Simulation summary

Compound & Space group & System & Theory & Computed band gap [eV] & experiment \\
\hline
Be$_{2}$Ge$_{2}$P$_{3}$As & C2 & - & WC & 0.78 & - \\
Ga2TeSe & P-3m1 & at 2 GPa & GW (G0W0 from r2SCAN) & 1.22 & GaTe0.5Se0.5 (alloy, monoclinic, C2/m): band gap = 1.8 eV (nanostructure, photoluminescence) \\
Si2HCl5 & P21/c & at 0.5 GPa & HSEsol & 5.86 & - \\
Al$_{2}$YN$_{3}$ & Amm2 & - & HSE06 & 2.33 & - \\